DFT results

Compound; Space group; System; Functional; Remark; Result; experimental value
Ca7SnO8; R3m; no spin; r²SCAN; -; E_form -2.9 eV per atom; -
CsMoO3F(001) slab; I-42m, No. 121; -; r2SCAN+rVV10; may be polar; E_surf 1.4 J/m²; -
SbBr2Cl9; P-1; (-111) surface; r2SCAN+rVV10; -; E_surf 0.1 J/m²; -
PtAlNbO6; P42nm, No. 102; -; r²SCAN; -; cell volume per atom 10 Å^3/atom; -
Mn3FeGe3; Cmcm, No. 63; -; r²SCAN; -; E_form -0.1 eV per atom; -
Ir2VO7; P4/nmm, No. 129; -; r2SCAN+rVV10; -; magnetization M 0.0 Bohr magnetons per atom; -
GdBrCl; P63mc, No. 186; -; r2SCAN+rVV10; -; "density 5.41 g/cm³; signed distance to the hull of all other phases (positive above) 4 meV atom⁻¹; atomization energy per atom 4.56 eV per atom"; -
VSbF8; Imm2, No. 44; -; r2SCAN+rVV10; -; cell volume per atom 11 Å^3/atom; -
Cs23Ti12O35; P1, No. 1; -; r2SCANh; -; "r²SCANh bandgap Eg 2.58 eV; minimum direct gap minus fundamental gap from r2SCANh 0.70 eV"; -
CuBS2; I-42d, No. 122; -; derived from AFQMC on cohesion (with the RPA's size correction); -; electron correlation contribution to the cohesive energy 1.93 eV per atom; -
HfFe4P2; P42/mnm, No. 136; -; r²SCAN; -; "highest magnetic moment on any atom 2.42 μB; saturation magnetic polarisation Js 1.21 T; magnitude of the spin polarisation P at the Fermi energy 44 %; E(lowest non-FM order) − E(FM) 59.6 meV per magnetic atom"; -
CaTi5Ag; P21/m, No. 11; -; r²SCAN; -; "highest magnetic moment on any atom 0.95 μB; saturation magnetic polarisation Js 0.00 T; magnitude of the spin polarisation P at the Fermi energy 0.00 %"; -
V5CrGa3N3; P3m1, No. 156; -; r2SCAN+DMFT at 600 K, paramagnetic; -; "instantaneous on-site magnetic moment m_inst (DMFT) 3.76 μB; long-time local moment from DMFT 3.49 μB; paramagnetic DMFT band gap 0.0 eV"; -
Sc4Se5; C2/m, No. 12; -; r2SCAN+rVV10; -; "density 4.81 g/cm³; signed distance to the hull of all other phases (positive above) 5 meV atom⁻¹; atomization energy per atom 5.34 eV per atom; electronic DOS g(EF) 0.40 per eV per atom"; -
V4PoTe3; Pmm2, No. 25; -; HSE; -; computed minimum direct energy gap 1.15 eV; -
CaTiSe2; R-3m; -; r²SCAN; -; "highest magnetic moment on any atom 1.43 μB; saturation magnetic polarisation Js 0.00 T; E(lowest non-FM order) − E(FM) -67 meV per magnetic atom"; -
Al2WO5; P21/c, No. 14; -; r²SCAN; -; E_form -2.8 eV per atom; -
ZrTiO3; Ibca, No. 73; -; r2SCAN+U; -; magnetization M 0.0 Bohr magnetons per atom; -
CoThCl6; C2/c, No. 15; -; r2SCAN+U; -; E_form -2.0 eV per atom; -
Co3WN5; P31m, No. 157; -; r²SCAN; -; magnetization M 0.0 Bohr magnetons per atom; -
tantalum pentoxide; I41/amd, No. 141; NSP calculation; r2SCAN+rVV10; -; cell volume per atom 14 Å^3/atom; Ta2O5 (Pmmm): volume 12.73 Å³/atom (diffraction)
Mg2HfCrC2N2; P63/mmc, No. 194; -; r²SCAN; -; bulk elastic modulus 176 GPa; -
Sr7CoRh2; Cmc21, No. 36; -; r²SCAN; -; "highest magnetic moment on any atom 2.06 μB; saturation magnetic polarisation Js 0.00 T; magnitude of the spin polarisation P at the Fermi energy 0.00 %; E(lowest non-FM order) − E(FM) -12 meV per magnetic atom"; -
SrMgZr2N4; R-3m, No. 166; -; r²SCAN; -; "shear modulus 120 GPa; Young's modulus E 293 GPa"; -